Calculated properties

Formula; Symmetry; System; Method; Remark; Result; measured
FeCo2; P4/mmm; neutral Co vacancy, Co-rich; DFT (r2SCAN); -; energy of formation 1.6 eV; -
AgZn2AlTe4; I-42m; -; G0W0 from r²SCAN (with r²SCAN's spin-orbit coupling added); -; "calculated direct QP gap (G₀W₀+SOC) 2.05 eV; calculated offset of the smallest direct gap above the band gap in G0W0 with SOC 0.00 eV"; -
Zn2SiO5; Imm2; -; DD-RSH-CAM with spin-orbit coupling; -; calculated energy gap 7.2 eV; -
Gd2OSe2; Pnma; -; DFT (r2SCAN); -; "maximum local magnetic moment 6.87 μ_B; J_s 0.00 T; energy of the lowest non-ferromagnetic order relative to the ferromagnetic state -5 meV per magnetic atom"; -
Zn2CdMgTe4; I-4; -; DD-r²SCANH with spin-orbit coupling; -; calculated energy gap 2.4 eV; -
In2SeS; P3m1; -; hybrid DFT (HSE06); -; "calculated minimum vertical gap between the valence and conduction bands 1.88 eV; calculated SOC-corrected band gap 0.94 eV"; -
monoclinic Sn5Cu6; -; -; DFT (r2SCAN); -; volume per atom 18 Å³ per atom; volume 17.78 Å³/atom (diffraction)
ordered Cs0.75K0.25; P6_3/mmc; -; r²SCAN+rVV10; -; formation energy from the elements 0.0 eV per atom; -
SnLa2S5; Pbam; -; DFT (PBEsol); -; "surface energy weighted by Wulff facet area fractions 0.61 J m⁻²; Wulff area ratio A_{hkl}/A_total for the dominant form 46 %; flatness of the minimum-surface-energy crystal shape 1.308; Wulff shape elongation 1.1; ECS sphericity 0.92; formation energy ΔE_f for a 5 nm crystallite -1.495 eV per atom"; -
Tl3AgBa; I4mm; -; DFT (r2SCAN); -; "density 9.39 g/cm^3; energy above the convex hull of competing phases 19 meV per atom; cohesive energy of the solid 2.53 eV per atom; DOS at E_F 0.47 per eV per atom"; -
CuNi4La2Ge3; P4mm; (112) facet, slab: large; DFT (r2SCAN); -; "r²SCAN adsorption energy of H2O -0.92 eV; r²SCAN adsorption energy of NH3 -1.00 eV; E_ads(H2O) − E_ads(NH3) (r2SCAN) 0.080 eV"; -
Cs10BiAsS8Cl4; Imm2; (101) surface; DFT (r2SCAN); -; E_surf 0.1 J m⁻²; -
Cd7SrRb24I40; I-4m2; -; HSEsol; -; formation energy from the elements -1.4 eV per atom; -
GaCdCuS3; Cm; substitutional lithium on the cadmium site; a hydrogen-like model (on r²SCAN's band mass); a hydrogen-like estimate; "defect acceptor level above the valence band edge 0.07 eV; ionisation energy of the defect's deepest level with respect to the closer band edge 0.07 eV"; -
LiGaO2; Pna21; -; hybrid DFT (HSE06); -; formation energy from the elements -2.1 eV per atom; -
Ti4O5; I4/m; -; r²SCAN+rVV10; -; "Wulff shape elongation 1; flatness of the minimum-surface-energy crystal shape 1.019; Wulff area ratio A_{hkl}/A_total for the dominant form 60 %; surface energy weighted by Wulff facet area fractions 1.43 J m⁻²; formation energy ΔE_f for a 5 nm crystallite -2.887 eV per atom; ECS sphericity 0.85"; -
Al3SiCN3; P3m1; neutral nitrogen monovacancy; DFT (r2SCAN); -; net moment change per monovacancy (ΔM_vac) 1 μ_B; -
SnW; P2_13; -; DFT (r2SCAN); -; formation energy from the elements 0.6 eV per atom; -
Ca2PtN2; C2/m; -; r²SCAN+rVV10; -; formation energy from the elements -0.8 eV per atom; -
RbCuHfS3; Cmcm; -; DFT (r2SCAN); -; "electron effective mass for density of states calculations 2.25 m_e; valence-band DOS effective mass 1.45 m_e; smallest splitting between the lowest and next conduction bands near the conduction band minimum 0.00 eV; smallest principal value of the conduction-band effective mass tensor 0.28 m_e; effective electron mass m_n* in the direction of largest mass 14.86 m_e; abs(E_c↑ − E_c↓) 0.00 eV"; -
ordered Hg0.75Zn0.25Te; I-42m; -; r²SCAN+rVV10; -; "shear modulus μ 16 GPa; elastic modulus 42 GPa"; -
CuZn2AlSe4; I-4; -; hybrid DFT (HSE06); -; calculated minimum vertical gap between the valence and conduction bands 2.25 eV; -
Cu2SBr; I-42d; -; HSE06+D3; -; magnetic moment 0.2 μB per atom; -
AlHo3C3; P3m1; -; r²SCAN+D4; -; "shear modulus μ 15 GPa; elastic modulus 42 GPa"; -
MnBi15Y16O48; P1; -; DFT (r2SCAN); -; formation energy from the elements -2.5 eV per atom; -
Co2CrTi3; P-3m1; -; r²SCAN+rVV10; the magnetic order is undecided; magnetic moment 0.2 μB per atom; -
Mg4ZnO5; C2/m; -; DFT (r2SCAN); -; formation energy from the elements -2.7 eV per atom; -
CaY2S4; Pnma; -; DFT (r2SCAN); -; formation energy from the elements -2.4 eV per atom; -
Nb2TaO7F; Cmmm; -; hybrid DFT (HSE06); -; formation energy from the elements -2.9 eV per atom; -
Al2GaAs3; Cc; -; DFT (r2SCAN); -; "shear modulus μ 46 GPa; elastic modulus 114 GPa"; -
ZrPtZn; Pnma; -; DFT (r2SCAN); -; "density 11.18 g/cm^3; energy above the convex hull of competing phases 38 meV per atom; cohesive energy of the solid 5.16 eV per atom; DOS at E_F 0.52 per eV per atom"; -
ZrSc3; Pm-3m; -; DFT (r2SCAN); -; calculated energy gap 0.0 eV; -